{"compound": "W2C", "space_group": "P-31m, trigonal", "system": "-0.8% uniaxial strain along [0001]", "method": "PBEsol", "volume [Å3/atom]": 12.3}
{"compound": "HfSe3", "space_group": "P2_1/m, monoclinic", "method": "LDA", "volume [Å3/atom]": 21.7}
{"compound": "C6H4N2O4", "space_group": "P2_1/c, monoclinic", "system": "at 3 GPa", "method": "r²SCAN+D4", "volume [Å3/atom]": 8.9, "expt.": "C6H4N2O4 (P21/c) at ambient pressure: volume = 10.37 Å³/atom (90 K, diffraction)"}
{"compound": "MgCo2Si", "space_group": "Fm-3m, cubic", "method": "PET-OMat-S (machine-learned potential)", "volume [Å3/atom]": 11.6}
{"compound": "Co9WTa2", "space_group": "R3m, rhombohedral", "system": "+1% biaxial strain in the (10-10) plane", "method": "MACE-MPA-0 (machine-learned potential)", "volume [Å3/atom]": 12.1}
{"compound": "delafossite PdCoO2", "space_group": "R-3m", "system": "-1% uniaxial strain along [0001]", "method": "HSE06", "volume [Å3/atom]": 10.1}
{"compound": "HgIn4Bi4Te", "space_group": "R3m", "method": "PBEsol", "volume [Å3/atom]": 37.4}
{"compound": "Au4Ti", "space_group": "Pnma, orthorhombic", "system": "+0.75% biaxial strain in the (001) plane", "method": "MACE-MPA-0 (machine-learned potential)", "volume [Å3/atom]": 17.6}
{"compound": "CdCa2SeO6", "space_group": "Fm-3m, cubic", "method": "SevenNet-0 (machine-learned potential)", "volume [Å3/atom]": 12.6}
{"compound": "CuFeAg2P2O8", "space_group": "P-4, tetragonal", "method": "PBEsol", "volume [Å3/atom]": 13.1}
{"compound": "Au3CoSn3", "space_group": "R-3", "method": "PBEsol", "volume [Å3/atom]": 19.7}
{"compound": "AgBa2LiAs2", "space_group": "P-6m2, hexagonal", "method": "PET-OMAD-S (machine-learned potential)", "volume [Å3/atom]": 26.6}
{"compound": "LaNaK2F6", "space_group": "I4/m, tetragonal", "method": "r²SCAN", "volume [Å3/atom]": 17.5}
{"compound": "CoCa8", "space_group": "Fm-3m, cubic", "system": "+1.5% uniaxial strain along [110]", "method": "PET-OMAD-S (machine-learned potential)", "volume [Å3/atom]": 36.7}
{"compound": "TaTiVSi3", "space_group": "Imm2, orthorhombic", "method": "rev-vdW-DF2", "volume [Å3/atom]": 16.0}
{"compound": "HfSn3SSe7", "space_group": "Cm, monoclinic", "system": "+0.5% uniaxial strain along [010]", "method": "r²SCAN+rVV10", "volume [Å3/atom]": 25.9}
{"compound": "PtBaSi", "space_group": "P2_13, cubic", "method": "r²SCAN", "volume [Å3/atom]": 24.8}
{"compound": "CdSr3O4", "space_group": "Pm-3m, cubic", "method": "PBEsol+U", "volume [Å3/atom]": 15.8}
{"compound": "HoOF", "space_group": "R-3m", "method": "r²SCAN", "volume [Å3/atom]": 13.1}
{"compound": "NiCu4", "space_group": "P42/m", "system": "at 12 GPa", "method": "MACE-MPA-0 (machine-learned potential)", "volume [Å3/atom]": 10.9}
{"compound": "Mn3Sn2", "space_group": "Pnma", "method": "HSE06", "remark": "doubtful", "volume [Å3/atom]": 20.8}
{"compound": "UNCl", "space_group": "P4/nmm, tetragonal", "method": "vdW-DF2", "volume [Å3/atom]": 19.7, "expt.": "volume = 17.97 Å³/atom (diffraction)"}
{"compound": "LuFeSi", "space_group": "P-62m", "method": "PET-OMat-S (machine-learned potential)", "volume [Å3/atom]": 16.7}
{"compound": "Zn5Hg2Te7", "space_group": "I-4m2, tetragonal", "method": "HSE12s+SOC", "volume [Å3/atom]": 30.7}
{"compound": "GaCuDy2", "space_group": "P4/mmm, tetragonal", "system": "-0.75% uniaxial strain along [001]", "method": "HSE06", "remark": "not the ground state", "volume [Å3/atom]": 22.0}
{"compound": "InIrNbLi", "space_group": "F-43m, cubic", "method": "r²SCAN", "volume [Å3/atom]": 15.9}
{"compound": "PuGaSn", "space_group": "P6/mmm", "method": "PBEsol", "volume [Å3/atom]": 22.1}
{"compound": "Pb2AsP", "space_group": "Amm2, orthorhombic", "method": "PET-MAD-S 1.6 (machine-learned potential)", "volume [Å3/atom]": 26.4}
{"compound": "HfAg2S2Se", "space_group": "C2/m, monoclinic", "system": "-2% uniaxial strain along [010]", "method": "PBEsol", "volume [Å3/atom]": 21.5}
{"compound": "VMnFe4", "space_group": "F-43m", "method": "PET-OMat-S (machine-learned potential)", "volume [Å3/atom]": 11.8}
{"compound": "Xe", "space_group": "Im-3m, cubic", "method": "LDA", "volume [Å3/atom]": 50.4}
{"compound": "CO2-III", "space_group": "Cmce, orthorhombic", "system": "at 2 GPa", "method": "rev-vdW-DF2", "volume [Å3/atom]": 12.4, "expt.": "CO2 (Pa-3) at ambient pressure: volume = 14.82 Å³/atom (150 K, diffraction)"}